revTPSS predicts that LaNi in Cmcm has an atomic volume of 22.0 A^3/atom.

r2SCAN+D3 predicts that orthorhombic perovskite NdO3Sc has an elastic constant C33 of 297 GPa, an elastic constant C44 of 91.4 GPa and an elastic constant C66 of 108 GPa.

DD-r2SCANH with spin-orbit coupling predicts that PtS in P42/mmc (on the r2SCAN structure) has a computed minimum direct band gap of 1.26 eV. Experiment gives it a band gap of 0.64 eV (thermal gap).

DFT (r2SCAN) predicts that cubic O8W2Zr in P213, #198 has a heat of formation of -2.66 eV per atom.

B3LYP gives Nb3Ir in Pm-3n a heat of formation of -0.57 eV per atom.

DFT (LDA) gives Li2EuGeS4 in I-42m (remark: in its own antiferromagnetic order) a magnetic moment per atom of 0.00 μB/atom.

RPA gives spinel Sn3N4 in Fd-3m (on the r2SCAN structure) an incompressibility of 196 GPa. In the lab, Sn3N4 (Fd-3m) shows a bulk modulus of 149 GPa (γ, spinel, equation of state).

DFT (r2SCAN) predicts that Na2Be4(B2O5)(BO3)2 in P1 has a heat of formation of -2.70 eV per atom.

BLYP predicts that melilite-type Ca2O7Si2Zn has a static dielectric constant of 13.7. Experimentally, it has a static permittivity of 11 (polycrystal, microwave measurement).

r2SCAN+rVV10 gives hercynite (Al2FeO4) an elastic constant C33 of 279 GPa, an elastic constant C44 of 115 GPa and an elastic constant C66 of 115 GPa. In experiments on it, the C44 is 133.5 GPa (single crystal, MHz ultrasonics).

vdW-DF-cx predicts that HoPt3 in Pm-3m, #221 has a cell parameter a of 4.057 angstrom. When it is measured, a = 4.058 Å (diffraction).

HSEsol predicts that 3C-CSi in F-43m, #216 has a highest Γ-point phonon frequency including LO-TO splitting of 1003 1/cm and a LO phonon frequency at Γ of 1003 1/cm. In experiments on it, the zone-centre LO phonon is 972 cm⁻¹ (3C, bulk value).

HSE06+D3 gives rhombohedral NiS (remark: D3 may have made this false) a cell parameter a of 9.712 angstrom and a c of 3.118 angstrom. Measurements on NiS (R3m) find a = 9.62, c = 3.149 Å (millerite, 298 K, X-ray powder diffraction).

B3LYP gives wolframite-type MgO4W in P2/c, #13 (geometry optimized with r2SCAN) a computed Eg of 5.18 eV. When MgO4W (P2/c) is measured, the band gap is 4.06 eV (wolframite, direct, optical absorption).

r2SCAN+D4 gives rhodochrosite (MnCO3) in R-3c a heat of formation of -1.78 eV per atom. Measurements on it find a formation enthalpy of -894.1 kJ/mol (298 K).

rVV10 predicts that orthorhombic BeN2Si in Pna21, #33 has a heat of formation of -1.26 eV per atom.